Simulation summary

PBE0 predicts that Sr2Co2O5 [Ima2] has a spin moment of Co of 2.92 μB and a spin moment of O of 0.29 μB. As measured, it has an ordered moment of 3.12 μB (for Co, give or take 0.13, the larger of two, on the octahedral site, at 10 K, by neutron diffraction, on a powder).

HSEsol predicts that hexagonal LuCo3B2 [No. 191] has a spin moment of Co of 0.96 μB.

MS2 predicts that cubic Co3S4 [No. 227] has a spin moment of Co of 2.14 μB.

r2SCANh predicts that spinel CoCr2O4 [Fd-3m] has a spin moment of Co of 2.47 μB and a spin moment of Cr of 2.45 μB.